| Crystal | Space group | Theory | G (polycrystalline average) [GPa] | Isotropic Young's modulus [GPa] | Polycrystalline Poisson's ratio ν | c11 [GPa] | c12 [GPa] | c13 [GPa] | measured |
|---|---|---|---|---|---|---|---|---|---|
| half-Heusler TiCoSb | F-43m | optB88-vdW | 73.2 | 187 | 0.280 | 257 | 84.3 | 84.3 | Young's modulus 196 GPa (half-Heusler, polycrystal, spark plasma sintered, PEM) |
| phenakite (Be2SiO4) | - | optB86b-vdW | 95.1 | 242 | 0.275 | 311 | 136 | 86.9 | shear modulus 98.9 GPa (phenacite, single crystal, 298 K, isotropic average), C11 341.9 GPa, C12 148 GPa, C13 136 GPa |
| CsCl-type RuAl | - | GGA-PBE | 106 | 271 | 0.279 | 317 | 149 | 149 | shear modulus 106 GPa (polycrystal, experimental column of Table 8), Young's modulus 267 GPa, Poisson's ratio 0.28 (polycrystal, experimental column of Table 8) |
| m-ZrO2 | - | HSEsol | 99.3 | 255 | 0.286 | 336 | 187 | 94.1 | shear modulus 96.3 GPa (monoclinic, polycrystal, 298 K), Young's modulus 240 GPa (monoclinic, ceramic), Poisson's ratio 0.3 (monoclinic, ceramic) |
| CoP | Pnma | vdW-DF2 | 77.1 | 193 | 0.252 | 253 | 79.0 | 80.6 | - |
| V2AlC MAX phase | - | DFT-LDA | 147 | 352 | 0.197 | 377 | 83.3 | 117 | shear modulus 116 GPa, Young's modulus 283 GPa (211 MAX phase), Poisson's ratio 0.2 (211 MAX phase) |
| chalcopyrite AgGaSe2 | I-42d | r²SCAN0 | 19.0 | 51.4 | 0.356 | 79.8 | 50.5 | 51.5 | C11 80.1 GPa (inelastic neutron scattering), C12 51.6 GPa (inelastic neutron scattering), C13 52.6 GPa (inelastic neutron scattering) |
| hexagonal SrIn2As2 (strontium indium arsenide) | P63/mmc | rev-vdW-DF2 | 28.8 | 71.6 | 0.241 | 86.6 | 25.2 | 26.6 | - |
| pyrite FeS2 | - | r²SCAN+D4 | 149 | 342 | 0.146 | 421 | 31.0 | 31.0 | shear modulus 125.8 GPa (pyrite), Young's modulus 299.9 GPa (pyrite), Poisson's ratio 0.15 (pyrite, isotropic polycrystalline average), C11 360.9 GPa (pyrite, single crystal, approximate, bending and torsion), C12 31 GPa (pyrite, single crystal, 298 K) |
| Yb2Ti2O7 | Fd-3m | GGA-PBE | 92.5 | 235 | 0.273 | 310 | 104 | 104 | - |
| orthorhombic PbFeO(BO3) | Pnma | r²SCAN+D3 | 36.3 | 93.4 | 0.286 | 66.9 | 40.2 | 76.0 | - |
| theta-CuAl2 | I4/mcm | RPBE | 36.4 | 96.8 | 0.330 | 162 | 69.6 | 56.1 | shear modulus 41.4 GPa (4.2 K, ultrasonic pulse-echo), Young's modulus 109.9 GPa (theta phase, 4.2 K, pulse-echo-overlap ultrasound), Poisson's ratio 0.34 (4.2 K, ultrasonic pulse-echo) |
| α-BiB3O6 | - | vdW-DF3-opt2 | 31.4 | 77.1 | 0.227 | 224 | 63.1 | 67.5 | - |
| gamma'-MoC | - | r²SCAN | 139 | 369 | 0.324 | 538 | 167 | 316 | MoC (phase not stated): Poisson's ratio 0.2038 (298 K, sample density 7.60 g/cm3, not fully dense) |
| monoclinic intermetallic Ni3Sn4 | C2/m | vdW-DF3-opt2 | 49.6 | 128 | 0.295 | 184 | 68.8 | 63.9 | shear modulus 50 GPa (293 K, from Young's modulus and Poisson's ratio measured in compression), Young's modulus 118.4 GPa (polycrystal, ultrasonic pulse-echo), Poisson's ratio 0.33 (monoclinic) |
| rock-salt RbCl | - | vdW-DF3-opt2 | 8.85 | 22.8 | 0.291 | 45.9 | 4.3 | 4.3 | shear modulus 7.69 GPa (rock salt, 300 K, Hill average of single-crystal elastic constants, resonance), Young's modulus 19 GPa (polycrystal, 298 K), Poisson's ratio 0.268 (298.15 K), C11 36.1 GPa (cubic, 298 K), C12 6.09 GPa (single crystal, 259 K) |
| body-centered cubic Ta | - | revPBE+D3 | 75.3 | 202 | 0.340 | 290 | 170 | 170 | shear modulus 69 GPa (bcc (A2)), Young's modulus 189 GPa (bcc), Poisson's ratio 0.35 (bcc, soft annealed), C11 267 GPa (bcc, single crystal, 298 K), C12 160 GPa (bcc, single crystal) |
| rhombohedral PrAlO3 | - | r²SCAN0 | 128 | 321 | 0.254 | 386 | 150 | 106 | - |
| rhombohedral Na3Li(SO4)2·6H2O | R3c | r²SCAN+D4 | 16.5 | 42.8 | 0.299 | 59.3 | 24.6 | 22.7 | - |
| rock-salt LaS | - | revPBE | 38.2 | 98.2 | 0.284 | 178 | 24.7 | 24.7 | - |
| zircon-type TbPO4 | - | PBE0 | 63.6 | 167 | 0.311 | 271 | 28.8 | 99.1 | - |
| Ti2SnC MAX phase | P63/mmc | optB88-vdW | 92.0 | 226 | 0.228 | 261 | 84.7 | 72.7 | shear modulus 83.9 GPa, Young's modulus 207.4 GPa, Poisson's ratio 0.24 |
| kosmochlor (NaCrSi2O6) | - | rVV10 | 71.3 | 179 | 0.254 | 219 | 88.2 | 57.5 | - |
| monoclinic NiSO4·H2O | C2/c | r²SCAN | 35.0 | 90.2 | 0.288 | 174 | 75.2 | 42.9 | - |